DFT results

* B1 NbC: DFT (PBE) C44 168.1 GPa, Voigt-Reuss-Hill Poisson ratio ν_VRH 0.225, longitudinal acoustic velocity (polycrystalline average) 8.610 km s⁻¹, isotropic aggregate VS 5.131 km s⁻¹, elastic-constant Debye temperature TD 754.6 K [measured: C44 = 150 GPa (rock salt, single crystal), Poisson's ratio = 0.22 (cubic, 293 K), Debye temperature = 790 K (calorimetric, T³ term of the low-temperature heat capacity)]
* Cd2STe [R3m]: DFT (PBEsol) C44 12.51 GPa, Voigt-Reuss-Hill Poisson ratio ν_VRH 0.360, longitudinal acoustic velocity (polycrystalline average) 3.554 km s⁻¹, isotropic aggregate VS 1.661 km s⁻¹, elastic-constant Debye temperature TD 180.7 K